[PET-MAD-S 1.6 (machine-learned potential)] C2Ge4PbSi5 (space group No. 6) (remark: without LO-TO splitting): highest zone-center phonon frequency = 840 cm⁻¹
[PET-OMat-S (machine-learned potential)] S (space group Pm-3m), +0.5% uniaxial strain along [111]: volume = 17 Å³ per atom [experimental value: unstrained S (Fddd): volume = 25.76 Å³/atom (298 K, diffraction)]